Experiment gives YPt2 (Fd-3m) a volume of 18.34 Å³/atom (diffraction). Calculations on YPt2 (Fd-3m) with GGA-PBE yield an average volume per atom of 18.9 A^3/atom.

In the lab, Sc3BPb (Pm-3m) shows a volume of 19.75 Å³/atom (diffraction). With PET-OMAD-S (machine-learned potential), we obtain for antiperovskite Sc<sub>3</sub>BPb an average volume per atom of 19.8 A^3/atom.

Experiment gives ZrN (Fm-3m) a volume of 11.99 Å³/atom (diffraction). Calculations on rocksalt ZrN with DFT-LDA yield an average volume per atom of 11.6 A^3/atom.

Calculations on GeSi<sub>3</sub> (R3m) with GFN1-xTB (tight binding) yield an average volume per atom of 22.5 A^3/atom.

With GGA-PBEsol, we obtain for NbV<sub>2</sub>HfN<sub>4</sub> (P-6m2) an average volume per atom of 9.6 A^3/atom.

With PET-MAD-S 1.6 (machine-learned potential), we obtain for AgLu (Pm-3m) an average volume per atom of 21.8 A^3/atom.

Calculations on YGaN2 (P-4m2) (at 2.5 GPa) with r²SCAN yield an average volume per atom of 14.4 A^3/atom.

With WC, we obtain for half-Heusler MgLiP an average volume per atom of 18.0 A^3/atom.

Calculations on Al<sub>5</sub>RuTi<sub>2</sub> (P4/mmm) with MACE-MPA-0 (machine-learned potential) yield an average volume per atom of 15.4 A^3/atom.

Measurements on unstrained AlNaSi (P4/nmm) find a volume of 21.03 Å³/atom (diffraction). Calculations on AlNaSi (P4/nmm) (-2% biaxial strain in the (001) plane) with GGA-PBEsol yield an average volume per atom of 19.9 A^3/atom.

Calculations on anti-CdI2-type Ti<sub>2</sub>O with GGA-PBE yield an average volume per atom of 12.4 A^3/atom.

Calculations on AlCu<sub>2</sub>Ru (Fm-3m) with MACE-MPA-0 (machine-learned potential) yield an average volume per atom of 13.0 A^3/atom.

In experiments on Y2C (R-3m), the volume is 22.71 Å³/atom (diffraction). With PET-MAD-S 1.6 (machine-learned potential), we obtain for Y2C (R-3m) an average volume per atom of 23.5 A^3/atom.

Calculations on Mo<sub>2</sub>CAl (P-6m2) with GGA-PBE yield an average volume per atom of 13.2 A^3/atom.

Calculations on PbCa (P4/mmm) with GGA-PBE yield an average volume per atom of 30.3 A^3/atom.

Calculations on zincblende AlP (F-43m) with GGA-PBEsol yield an average volume per atom of 20.4 A^3/atom.

As measured, ScN (Fm-3m) has a volume of 11.39 Å³/atom (diffraction). Calculations on rock-salt ScN (Fm-3m) with GGA-PBE yield an average volume per atom of 11.4 A^3/atom.

Measurements on LuVO4 (I41/amd) find a volume of 12.80 Å³/atom (298 K, diffraction). Calculations on zircon-type LuVO4 (I41/amd) with r²SCAN yield an average volume per atom of 12.8 A^3/atom.

Calculations on In4P3N (P-43m) with GGA-PBEsol yield an average volume per atom of 22.6 A^3/atom.

Measurements on PbSe (Fm-3m) find a volume of 28.71 Å³/atom (diffraction). With DFT-LDA, we obtain for rocksalt PbSe (Fm-3m) an average volume per atom of 27.0 A^3/atom.

When PbTe (Fm-3m) is measured, the volume is 29.18 Å³/atom (diffraction). Calculations on rocksalt PbTe (Fm-3m) with GGA-PBEsol yield an average volume per atom of 33.4 A^3/atom.

Calculations on NaKI<sub>2</sub> (P4/mmm) with GGA-PBEsol yield an average volume per atom of 38.2 A^3/atom.

Experimentally, unstrained ZnLiP (F-43m) has a volume of 16.08 Å³/atom (diffraction). Calculations on half-Heusler ZnLiP (-1% uniaxial strain along [001]) with DFT-LDA yield an average volume per atom of 14.5 A^3/atom.

Calculations on Zn<sub>2</sub>CdS<sub>2</sub>Se (I-4m2) with DFT-LDA yield an average volume per atom of 21.1 A^3/atom.

With PET-OMAD-S (machine-learned potential), we obtain for Rh<sub>3</sub>Li<sub>2</sub>NaO<sub>6</sub> (C2/m) an average volume per atom of 9.9 A^3/atom.

As measured, LuRbSe2 (R-3m) has a volume of 29.06 Å³/atom (153 K, diffraction). Calculations on LuRbSe<sub>2</sub> (R-3m) with PET-OMAD-S (machine-learned potential) yield an average volume per atom of 28.7 A^3/atom.

With GGA-PBE, we obtain for L12 Al<sub>3</sub>Sc an average volume per atom of 17.3 A^3/atom.

Calculations on L21 AlCu<sub>2</sub>Zr with GGA-PBEsol yield an average volume per atom of 14.7 A^3/atom.

Experiment gives ZnS (F-43m) a volume of 20.51 Å³/atom (diffraction). With PW91, we obtain for zincblende ZnS an average volume per atom of 20.2 A^3/atom.

With GGA-PBEsol, we obtain for AlB2-type NbB<sub>2</sub> (P6/mmm) (+2% biaxial strain in the (11-20) plane) an average volume per atom of 9.4 A^3/atom.

With EAM (force field), we obtain for NiMo<sub>3</sub> (Pm-3m) an average volume per atom of 15.8 A^3/atom.

In the lab, unstrained PdHf2 (I4/mmm) shows a volume of 19.48 Å³/atom (diffraction). With SevenNet-0 (machine-learned potential), we obtain for PdHf<sub>2</sub> (I4/mmm) (+0.5% biaxial strain in the (001) plane) an average volume per atom of 19.6 A^3/atom.